Calculated properties

Within DFT (r2SCAN), Pd7Au2 (P-31m, no. 162) is found to have a volume per atom of 15.5 Å^3/atom.
Ti7Ga3 (C2/m, no. 12) was studied in DFT (r2SCAN), where its volume per atom equals 16.3 Å^3/atom.
Within DFT (r2SCAN), Li2AuIn (F-43m) is found to have a volume per atom of 17.0 Å^3/atom. In the lab, Li2AuIn (F-43m) shows a volume of 16.90 Å³/atom (diffraction).
Ba12Ag2Au5 (C2/m) was studied in DFT (r2SCAN), where its volume per atom equals 45.6 Å^3/atom.
Within DFT (r2SCAN), YCuP2 (Fmm2, no. 42) is found to have a volume per atom of 17.0 Å^3/atom. In the lab, YCuP2 (Cmme) shows a volume of 17.13 Å³/atom (diffraction).
LaNi2SiH (Cmcm, no. 63) was studied in DFT (r2SCAN), where its volume per atom equals 13.7 Å^3/atom.
Within r2SCAN+rVV10, Cs2Pa2USe6 (C2/m) is found to have a volume per atom of 35.9 Å^3/atom.
TiFeCoGa (F-43m) was studied in DFT (r2SCAN), where its volume per atom equals 11.9 Å^3/atom.
Within DFT (r2SCAN), Mg2ZrZn3 (P4/mmm, no. 123) is found to have a volume per atom of 17.5 Å^3/atom.
Within DFT (r2SCAN), LaSc2Ag (P4mm, no. 99) is found to have a volume per atom of 25.9 Å^3/atom.
Within r2SCAN+U+rVV10, TlCaCrCl6 (P-31c, no. 163) is found to have a volume per atom of 28.4 Å^3/atom.
Er2CuGe6 (Amm2, no. 38) was studied in DFT (r2SCAN), where its volume per atom equals 19.0 Å^3/atom.
Within r2SCAN+rVV10, C17H13BrClNO (P-1, no. 2) is found to have a volume per atom of 10.1 Å^3/atom.
Within DFT (r2SCAN), Sr2LuSbO6 (R-3) is found to have a volume per atom of 13.8 Å^3/atom.
C20H11N3 (P-1) was studied in r2SCAN+rVV10, where its volume per atom equals 9.7 Å^3/atom.
Na3ThPa2Te6 (P-1, no. 2) was studied in r2SCAN+rVV10, where its volume per atom equals 31.7 Å^3/atom.